| formula | space group | case | theory | result | measured |
|---|---|---|---|---|---|
| K6Cu2Sn5Sb7 | P3m1 | no spin | r2SCAN | density 4.39 g/cm³; cohesive energy 2.69 eV/atom; states at Fermi level 0.184 per eV per atom | - |
| FrLaS2 | R-3m | - | r2SCAN+rVV10 | magnetic moment 0.00 μB/atom | - |
| KMn2CuAs2 | No. 109 | - | r2SCAN | density 4.93 g/cm³; energy above competing phases 60 meV/atom; cohesive energy 3.28 eV/atom | - |
| Li2MnN2 | No. 82 | - | r2SCAN+rVV10 | formation energy -0.54 eV/atom | - |
| FeVO4·H2O | No. 15 | - | r2SCAN+U | volume 10.9 Å³/atom | VFeH2O5 (P-1): volume = 10.54 Å³/atom (diffraction) |
| BaBiO2Cl | No. 63 | - | r2SCAN | magnetic moment 0.00 μB/atom | - |
| SrAc2S4 | No. 9 | - | HSE06 | theoretical least direct gap 3.33 eV | - |
| Y3Fe4O12 | Pm | - | the learned potential PET-OMATPES, at its own relaxed structure and not DFT's | volume in a learned potential, at its own relaxed structure 11.12 Å³ per atom; formation energy in a learned potential, at its own relaxed structures -2.392 eV per atom; energy above rivals in a learned potential, at its own relaxed structures 47 meV per atom | - |
| rock-salt CaO | Fm-3m | - | G0W0 with the Bethe-Salpeter equation (from r2SCAN) | energy of the lowest direct exciton by G0W0 and the Bethe-Salpeter equation 6.34 eV; theoretical binding energy of the exciton that the optical gap counts 0.56 eV | - |
| SmPtSi | No. 194 | - | PBE | density 9.83 g/cm³; energy above competing phases 31 meV/atom; states at Fermi level 0.86 per eV per atom | - |
| Tl2Bi3O4Br3 | No. 123 | - | HSE06 | theoretical least direct gap 2.71 eV | - |
| Cs2AgAuC4 | No. 139 | - | HSE06 | magnetic moment 0.00 μB/atom | - |
| ZnSO2 | No. 122 | - | PBE | volume 15.6 Å³/atom | - |
| NaLa2FeO6 | No. 14 | - | PBE | magnetic moment 0.00 μB/atom | - |
| Mn2WSi | No. 225 | - | r2SCAN | density 11.25 g/cm³; energy above competing phases 119 meV/atom; cohesive energy 4.91 eV/atom; states at Fermi level 0.25 per eV per atom | - |
| LiSi2BN4 | No. 26 | - | r2SCAN | formation energy -1.14 eV/atom | - |
| MnFeO4 | No. 82 | - | r2SCAN+U | largest atomic moment 3.71 μB; magnetisation 0.34 T; lead of parallel spins over the best other order -162 meV per magnetic atom | - |
| Cs4LiNi3O8 | No. 38 | - | r2SCAN | formation energy -1.25 eV/atom | - |
| Na5Bi4Se9 | No. 12 | - | r2SCAN+rVV10 | theoretical band gap 0.00 eV | - |
| K2SrCdSb2 | No. 26 | - | r2SCAN+rVV10 | shear modulus 16.2 GPa; Young's modulus 40.7 GPa | - |
| Cs2SnGeCl6 | No. 225 | - | HSE06 | theoretical least direct gap 1.48 eV; density 3.43 g/cm³; energy above competing phases 37 meV/atom | - |
| Mn2FeNi4Al | No. 123 | - | r2SCAN | largest atomic moment 3.72 μB; magnetisation 1.63 T; size of the spin polarisation at Fermi level 57 %; lead of parallel spins over the best other order 20 meV per magnetic atom | - |
| LiMnN2 | No. 33 | - | r2SCAN | density 3.48 g/cm³; energy above competing phases 134 meV/atom; cohesive energy 4.01 eV/atom; states at Fermi level 0.13 per eV per atom | - |
| GdCuW2O8 | No. 13 | - | r2SCAN+U | volume 12.4 Å³/atom | GdCuW2O8 (P-1): volume = 12.63 Å³/atom (diffraction) |